Calculated properties

vdW-DF-cx gives B2 O7 Pb1 Sc2 [R32] a computed smallest direct gap of 4.290 eV.

HSE06 gives S5 Se1 Sn2 Ti1 [P3m1] (remark: doubtful: the step to a band edge, which was taken from another method's bands, may not hold here) a computed smallest direct gap of 0.888 eV.

AM05 gives n = 2 Ruddlesden–Popper Sr₃Ti₂O₇ (+2% biaxial strain in the (001) plane) a computed smallest direct gap of 2.037 eV.

HSE06 gives Cd6 S3 Se1 Te2 [P3m1] (+3% biaxial strain in the (11-20) plane) a computed smallest direct gap of 0.523 eV.

HSE06@PBE predicts that InCl (indium(I) chloride) [Cmcm] (+2.4% uniaxial strain along [010], other dimensions held) has a computed smallest direct gap of 1.612 eV.

PBEsol predicts that ScTaO4 [C2/c] has a computed smallest direct gap of 3.825 eV.

HSE06@PBE predicts that InGa3Te2Se2 [P3m1] (-2.4% biaxial strain in the (0001) plane, other dimensions held) has a computed smallest direct gap of 1.314 eV.

HSE06 predicts that Ge11 Si1 [Cm] has a computed smallest direct gap of 0.589 eV.

PBE gives a sheet of S1 Se1 Sn1 a computed smallest direct gap of 1.380 eV.

PBEsol predicts that TiO₂ (titanium dioxide) [Pnma] (+4.5% biaxial strain in the (010) plane) has a computed smallest direct gap of 3.119 eV. When unstrained TiO2 (anatase, I41/amd) is measured, the smallest direct gap is 3.98 eV (experiment quoted from earlier work).

HSE06 predicts that Li₂TiO₃ (lithium metatitanate) [C2/c] has a computed smallest direct gap of 3.983 eV.

GW (G0W0 from PBE) gives Mo2 S1 Se3 [P-6m2] a computed smallest direct gap of 1.280 eV.

PBE0@PBE predicts that Al4 As1 Ga4 P7 [P3m1] (-1% uniaxial strain along [0001]) has a computed smallest direct gap of 2.679 eV.

GFN1-xTB (tight binding) predicts that WSeS (tungsten sulfoselenide) [P-6m2] (-1.5% uniaxial strain along [11-20]) has a computed smallest direct gap of 1.891 eV. When WSeS (alloy, P63/mmc) is measured, the optical gap is 1.77 eV (1 layer, micro-photoluminescence peak).

HSE06 predicts that C2 Ge1 Si1 [P3m1] (+3.6% biaxial strain in the (11-20) plane, other dimensions held) has a computed smallest direct gap of 4.219 eV.

HSE06 predicts that N3 Na1 Si2 [Cmc2₁] has a computed smallest direct gap of 5.815 eV.

HSE06@PBE gives N8 Si5 Zr1 [Pm] (-1.5% biaxial strain in the (010) plane) a computed smallest direct gap of 4.348 eV.

HSE06@PBE gives As1 F1 N1 Na1 [R3m] a computed smallest direct gap of 2.886 eV.

WC predicts that a sheet of Bi1 Sb1 Se2 Te1 has a computed smallest direct gap of 1.157 eV.

HSE06@PBE predicts that monoclinic tungsten(VI) oxide [P2₁/c] (at 4 GPa) has a computed smallest direct gap of 3.095 eV. In the lab, WO3 (P21/c) at ambient pressure shows a smallest direct gap of 3.5 eV (direct optical gap, photoelectrochemical).

HSE06 gives a sheet of Bi1 I6 Sb1 (-0.8% biaxial strain in its plane) a computed smallest direct gap of 3.106 eV.

PBE predicts that HfZrO4 [P-4m2] (+2% uniaxial strain along [110]) has a computed smallest direct gap of 4.210 eV.

HSE06@PBE predicts that AlNbO₄ (aluminum niobate) [P-4m2] (at 6 GPa) has a computed smallest direct gap of 4.314 eV.

RPBE gives ScSi2NbO8 [I-4m2] a computed smallest direct gap of 3.187 eV.